Calculated properties

crystal & space group & system & functional & remark & result & expt. \\
\hline
NbSSe & - & Br substituting for Se in a sheet, 8.33% Br doping & PBEsol & - & electronic density of states near the Fermi level (within about 0.4 eV) 0.611 states/eV per atom & - \\
wurtzite H4NF & - & S substituting for N, 1/6 substitution & PBEsol & doubtful & total magnetization of the cell 0.333 μB; maximum site-projected spin moment 0.004 μB & - \\
stishovite (SiO2) & P42/mnm & - & CHGNet 0.3.0 (machine-learned potential) & - & cell volume per atom 8 Å^3/atom & volume = 7.75 Å³/atom (diffraction) \\
hafnium oxysulfide(001) surface & P213 & 11.3 Å thick layer & PW91 & doubtful: it includes the strain energy of another functional's geometry & surface energy σ 1.6 J m⁻² & - \\
AlInPAs & Pmm2 & neutral As on the P site, 32-atom supercell, referenced to the pure elements & PW91 & doubtful: it includes the strain energy of another functional's geometry & formation energy 0.1 eV & - \\
CuAu-ordered AlGaN2 & - & P substituting for N, 1/16 substitution & PBE & - & cell parameter a 3.213 Å; lattice parameter c 4.525 Å; average of the 4 shortest interatomic distances from the doping site 2.226 Å; volumetric strain based on volume per atom 4.286 % & - \\
SnWSe4 & Imma & - & LDA & - & electronic density of states near the Fermi level (within about 0.4 eV) 0.451 states/eV per atom & - \\
AlTaO4 & I41md & - & r2SCAN & - & cell parameter a 6.470 Å; lattice parameter c 5.920 Å; D_calc 7.287 g/cm^3; mean nearest-neighbour (NN) spacing 1.906 Å; shortest interatomic distance 1.884 Å & AlTaO4 (alumotantite, Pbcn): density = 7.47 g/cm³ \\
AlGaAsSb(11-20) surface & P3m1 & 8.3 Å thick layer & HSE06@PBE & - & CBM depth below vacuum 3.8 eV & - \\
Sn3HfTe8 & - & freestanding sheet & r2SCAN & - & mean nearest-neighbour (NN) spacing 2.922 Å; out-of-plane distance between the outermost atoms 3.549 Å; cell parameter a 4.016 Å; cell parameter along the b axis 14.52 Å; average bond length from Te to its 3 closest atoms 2.943 Å & - \\
HfSiC2(11-20) surface & R3m & 4.9 Å thick layer & r2SCAN & - & mean nearest-neighbour (NN) spacing 1.921 Å; film thickness measured between the outermost atomic centers 3.543 Å; shortest interatomic distance 1.804 Å & - \\
CdMgO2 & R-3m & (10-10) surface, 5.4 Å film & r2SCAN & - & CBM depth below vacuum 3.4 eV & - \\
anatase-type tin(IV) oxide & I41/amd & - & rigid-ion Morse (force field) & - & cell volume per atom 13 Å^3/atom & SnO2 (P42/mnm): volume = 11.91 Å³/atom (diffraction) \\
CuAl(11-20) surface & R-3m & 9.6 Å thick layer & PBEsol & - & surface energy σ 1.3 J m⁻² & - \\
V4ScN5 & P4/mmm & - & SevenNet-0 (machine-learned potential) & - & min. optical phonon freq. at Γ (imag. as negative) -36.42 cm-1 & - \\
trigermanium tetranitride & I-43d & Al substituting for Ge, 1/12 substitution & PW91 & - & total magnetization of the cell 1 μB; maximum site-projected spin moment 0.060 μB & - \\
MoWSe4 & Pmmn & - & PET-MAD-S 1.6+D3(BJ) (machine-learned potential) & - & cell volume per atom 21 Å^3/atom & - \\
Ga3AlIn4N8 & Pm & - & PBE & - & average bond length from Ga to its 4 closest atoms 2.016 Å; average bond length from Al to its 4 closest atoms 1.946 Å & - \\
Co3Ni2Si10 & C2/m & Bi substituting for Si (site 5 of 5), 1 in 30 & PBEsol & - & cell parameter a 6.583 Å; cell parameter along the b axis 3.798 Å; lattice parameter c 15.74 Å; average of the 4 shortest interatomic distances from the doping site 2.482 Å; volumetric strain based on volume per atom 2.931 % & - \\
Si4GeSn3 & P2 & neutral Ge monovacancy, 32-atom supercell, referenced to the pure elements & MACE-MPA-0 (machine-learned potential) & - & formation energy 1.0 eV & - \\
Ag3Sb & Pmmn & Si substituting for Sb, 25% Si doping, +1% biaxial strain in the (010) plane & PBE & - & electronic density of states near the Fermi level (within about 0.4 eV) 0.277 states/eV per atom & - \\
BiSbS3 & P21/m & freestanding sheet, 3-layer slab & HSE06@PBE & - & E_vac − E_VBM 6.1 eV & - \\
PtSnS2Te2 & P2/m & Br substituting for Te, 12.5% Br doping & rev-vdW-DF2 & - & electronic density of states near the Fermi level (within about 0.4 eV) 0.317 states/eV per atom & - \\
Fe2SbAsS2(010) surface & P-1 & 10.8 Å thick layer & PBEsol & doubtful & theoretical energy gap 0.0 eV & - \\